monoclinic YLuTa₂O₈ (P2, monoclinic), neutral point defect Luᵢ, cell size N_atoms = 24 | PBE | largest atomic shift in the host crystal 0.495 Å
trigonal LiBaGaF₆ (P312, trigonal), neutral point defect Hᵢ, cell size N_atoms = 27 | HSE06@PBE | calculated widest DOS gap near the Fermi level EF 5.026 eV | calculated energy separation between the highest filled and lowest empty states 5.026 eV | total magnetic moment per cell 1 μ_B | highest spin magnetic moment among all atomic sites 0.262 μ_B
monoclinic NiAl₃ (nickel trialuminide) (C2/m, monoclinic), (010) face, film 5.6 angstroms in thickness | r²SCAN (remark: doubtful: it includes the strain energy of another functional's geometry) | γ_surf 1.34 J/m²
cubic Si₄GeC₃ (P4̄3m, cubic), point defect As(Ge), site fraction 1/4 | LDA | DOS near EF (about ±0.4 eV) 0.047 states/eV per atom
monoclinic ordered Bi₂S₀.₅Se₂.₅ (C2/m, monoclinic) | PET-OMat-S+D3(BJ) (machine-learned potential) (remark: without LO-TO splitting) | highest-frequency Γ mode without LO–TO splitting 201 cm-1
rock-salt TiN (Fm-3m), (110) surface, 7.5 Å film | LDA | WF 3.42 eV [lab value: TiN (Fm-3m): work function 3.75 eV]
trigonal ordered Mg₀.₂₅Cd₀.₅Zn₀.₂₅S (P3m1, trigonal) | PET-MAD-S 1.6 (machine-learned potential) | atomic volume 23.2 Å3/atom
tetragonal CaMnSi (P4/nmm, tetragonal) | PBEsol | unit cell dimension a 3.898 Å | c-axis lattice parameter 7.544 Å [lab value: a = 4.194 Å (300 K, powder X-ray diffraction)]
monoclinic NbVW₂ (P2/m, monoclinic) | PBE | DOS near EF (about ±0.4 eV) 0.791 states/eV per atom
α-cristobalite silicon dioxide (001), film 6.9 angstroms in thickness | LDA | calculated energy band gap 3.55 eV [lab value: bulk SiO2 (amorphous): band gap 8.8 eV (photoconductivity threshold taken as the gap)]
HfTiN (Cmmm), (100) surface, 3.5 Å film | PET-OMat-S (machine-learned potential) | γ_surf 2.07 J/m²
monoclinic ordered In₀.₂Ga₀.₄Al₀.₄N (Cm, monoclinic), neutral point defect In(Al) (site 2 of 2), cell size N_atoms = 30 | LDA | calculated widest DOS gap near the Fermi level EF 1.025 eV | calculated energy separation between the highest filled and lowest empty states 1.025 eV